Pd5CoSi2Ge (space group Amm2, no. 38), -2% uniaxial strain along [100] | DFT-PBEsol | longest Ge–neighbour distance in the first coordination sphere: 2.661 Å | average Poisson strain: 0.875 %
Th3Si2 (space group P4/mbm), +1% biaxial strain in the (100) plane | SevenNet-l3i5 (machine-learned potential) | volume per atom: 25.9 Å³ per atom [measured: unstrained Th3Si2 (P4/mbm): volume 25.50 Å³/atom (diffraction)]
magnesium copper oxide (Mg4CuO5) (space group I4/mmm, no. 139), +2% biaxial strain in the (001) plane | DFT-PBEsol | cell parameter a: 3.032 Å | cell length c: 20.72 Å | mass density: 4.196 g/cm^3 | nearest-neighbor distance averaged over all atoms: 2.062 Å | minimum distance from O to its nearest neighbors: 2.033 Å | longest O–neighbour distance in the first coordination sphere: 2.144 Å
Ga4HfGeSi2O14 (space group Cm) | DFT-r2SCAN | Ga-site bond length averaged over the 6 nearest neighbours: 2.117 Å
ordered Ge0.625Sn0.375 (space group P3m1, no. 156) | RPBE (remark: doubtful: it includes the strain energy of another functional's geometry) | E_f: 0.05 eV per atom
intermetallic TiNbNi4 (space group F-43m, no. 216) | DFT (LDA) (remark: doubtful: it includes the strain energy of another functional's geometry) | E_f: -0.30 eV per atom
rock-salt LiCl (space group Fm-3m), +3% biaxial strain in the (110) plane | DFT-PBEsol | lowest zone-centre optic mode frequency (negative when imaginary): 141.1 cm⁻¹ | ⟨ε∞⟩: 3.022 | polarization-averaged long-wavelength refractive index: 1.738 [measured: unstrained LiCl (rocksalt, Fm-3m): electronic permittivity 2.7 (long-wavelength electronic), refractive index 1.66 (single crystal)]
intermetallic AuCuSn2 (space group P3m1, no. 156), +1% uniaxial strain along [0001] | DFT-PBEsol | volume per atom: 20.4 Å³ per atom